Simulation summary

Calculations on Rb₃SmF₆ (P2₁/c, No. 14) with HSE (remark: 4f levels left out) yield a theoretical least direct gap of 8.34 eV. Measurements on BaNb2O6 (C2221) find a band gap of 3.77 eV (powder, diffuse reflectance). With HSE, we obtain for barium metaniobate (BaNb₂O₆) (Pbam, No. 55) a theoretical least direct gap of 4.63 eV. With HSE, we obtain for Sr3CrN4 (Pbca) a theoretical least direct gap of 2.56 eV and a theoretical band gap with spin-orbit coupling of 2.56 eV. Calculations on Ba₂NdAlO₅ (P2₁, No. 4) with HSE (remark: 4f levels left out) yield a theoretical least direct gap of 5.39 eV. With HSE, we obtain for BaMo(PO4)2 (C2/m) a theoretical least direct gap of 2.10 eV and a density of 4.09 g/cm³. With HSE, we obtain for CsIn₅S₈ (C2/m, No. 12) a theoretical least direct gap of 2.45 eV and a theoretical band gap with spin-orbit coupling of 2.36 eV. Calculations on Mg₄CdS₅ (R3m, No. 160) with HSE yield a theoretical least direct gap of 3.34 eV and a theoretical band gap with spin-orbit coupling of 3.32 eV. With HSE, we obtain for Ca₂HoTaO₆ (P2₁/c, No. 14) (remark: 4f levels left out) a theoretical least direct gap of 5.73 eV. Calculations on Ba3MgO4 (Pnma) with r2SCAN+rVV10 yield a theoretical least direct gap of 4.08 eV. With r2SCANh, we obtain for Rb2NiO2 (I4/mmm) a theoretical least direct gap of 3.40 eV, a theoretical band gap with spin-orbit coupling of 3.38 eV, a density of 3.86 g/cm³ and an energy above competing phases of -51 meV/atom. Experiment gives LuVO4 (I41/amd) a band gap of 3.87 eV (luminescence excitation spectra). With HSE, we obtain for scheelite-type LuVO4 (I41/a) a theoretical least direct gap of 4.18 eV and a theoretical band gap with spin-orbit coupling of 4.17 eV. When Cd0.8Zn0.2O (alloy, Fm-3m) is measured, the optical gap is 2.52 eV (film, Optical gap). With HSE, we obtain for Cd4ZnO5 (Cmc21) a theoretical least direct gap of 1.29 eV, a theoretical band gap with spin-orbit coupling of 1.27 eV, a density of 6.47 g/cm³ and an energy above competing phases of 18 meV/atom. Calculations on Mg6Pb2Si (Immm) with r²SCAN yield a theoretical least direct gap of 0.31 eV. With HSE, we obtain for Y₂OS₂ (P2₁/c, No. 14) a theoretical least direct gap of 3.67 eV and a theoretical band gap with spin-orbit coupling of 3.55 eV. Experiment gives Ag10Si3S11 (triclinic) a density of 5.158 g/cm³ (calculated from X-ray cell). With HSE, we obtain for Ag₁₀Si₃S₁₁ (P-1, No. 2) a theoretical least direct gap of 2.38 eV, a theoretical band gap with spin-orbit coupling of 2.06 eV, a density of 4.96 g/cm³ and an energy above competing phases of -2 meV/atom. Calculations on BaNd₂CuO₅ (P4/mbm, No. 127) with HSE (remark: 4f levels left out) yield a theoretical least direct gap of 3.86 eV and a theoretical band gap with spin-orbit coupling of 3.59 eV. Calculations on Na₆MgZr₃Si₂O₈(PO₄)₄ (P1, No. 1) with HSE yield a theoretical least direct gap of 6.12 eV. Experimentally, La2W3O12 (C2/c) has a density of 6570 kg/m³. Calculations on lanthanum(III) tungstate (La₂W₃O₁₂) (Pbcn, No. 60) with HSE yield a theoretical least direct gap of 6.31 eV, a theoretical band gap with spin-orbit coupling of 6.25 eV, a density of 4.15 g/cm³ and an energy above competing phases of -29 meV/atom. With r²SCAN, we obtain for cubic ruthenium diselenide a theoretical least direct gap of 0.81 eV. With HSE, we obtain for Ba₃In₂O₅F₂ (I4/mmm, No. 139) a theoretical least direct gap of 4.30 eV and a theoretical band gap with spin-orbit coupling of 3.21 eV. With HSE, we obtain for Mg5Te4S (I-4) a theoretical least direct gap of 3.30 eV. Experiment gives Ca2Ge7O16 (P-4b2) an optical gap of 5.5 eV (powder, diffuse reflectance). Calculations on Ca₂Ge₇O₁₆ (P-4b2, No. 117) with PBE0 yield a theoretical least direct gap of 5.85 eV, a density of 4.65 g/cm³ and an energy above competing phases of -15 meV/atom. Measurements on Ga2Te3 (sphalerite, F-43m) find a band gap of 1.35 eV (298 K). Measurements on Ga2Te3 (α, F-43m) find a density of 5.57 g/cm³ (300 K). With HSE, we obtain for gallium sesquitelluride (Ga₂Te₃) (Cc, No. 9) a theoretical least direct gap of 1.59 eV, a theoretical band gap with spin-orbit coupling of 1.16 eV, a density of 5.39 g/cm³ and an energy above competing phases of -2 meV/atom. Calculations on RbSbS₃ (P2₁, No. 4) with HSE yield a theoretical least direct gap of 2.52 eV and a theoretical band gap with spin-orbit coupling of 2.43 eV. Measurements on Ba2MgMoO6 (Fm-3m) find a band gap of 2.7 eV (powder, diffuse reflectance). Calculations on Ba2MgMoO6 (Fm-3m) with HSE yield a theoretical least direct gap of 3.51 eV. With HSE, we obtain for Ca₅Ge₂As₆ (Pbam, No. 55) a theoretical least direct gap of 0.52 eV and a theoretical band gap with spin-orbit coupling of 0.45 eV. With HSE, we obtain for PbSi₇N₁₀ (Pc, No. 7) a theoretical least direct gap of 4.24 eV and a theoretical band gap with spin-orbit coupling of 3.57 eV. Calculations on Cu₂HgSnSeS₃ (Cm, No. 8) with HSE06+D3 yield a theoretical least direct gap of 0.78 eV, a theoretical band gap with spin-orbit coupling of 0.77 eV, a density of 6.03 g/cm³ and an energy above competing phases of 5 meV/atom. In experiments on LiZnN (F-43m), the band gap is 1.91 eV (at an unstated temperature) and the density is 4.61 g/cm³ (antifluorite type). Calculations on half-Heusler lithium zinc nitride with r2SCANh yield a theoretical least direct gap of 1.78 eV, a density of 5.02 g/cm³ and an energy above competing phases of -102 meV/atom. With HSE, we obtain for MgCdGe₂P₄ (I-4, No. 82) a theoretical least direct gap of 2.19 eV, a density of 3.79 g/cm³ and an energy above competing phases of -1 meV/atom. Calculations on 3R-NbS2 (R3m) with r2SCAN+D4 yield a theoretical least direct gap of 0.33 eV. In experiments on SrO (Fm-3m), the smallest direct gap is 5.79 eV (NaCl type, single crystal, 2 K, direct gap at X point) and the density is 5.009 g/cm³ (rock salt, 298 K, X-ray density). With HSE, we obtain for rock salt strontium monoxide a theoretical least direct gap of 4.88 eV, a density of 5.03 g/cm³ and an energy above competing phases of -777 meV/atom.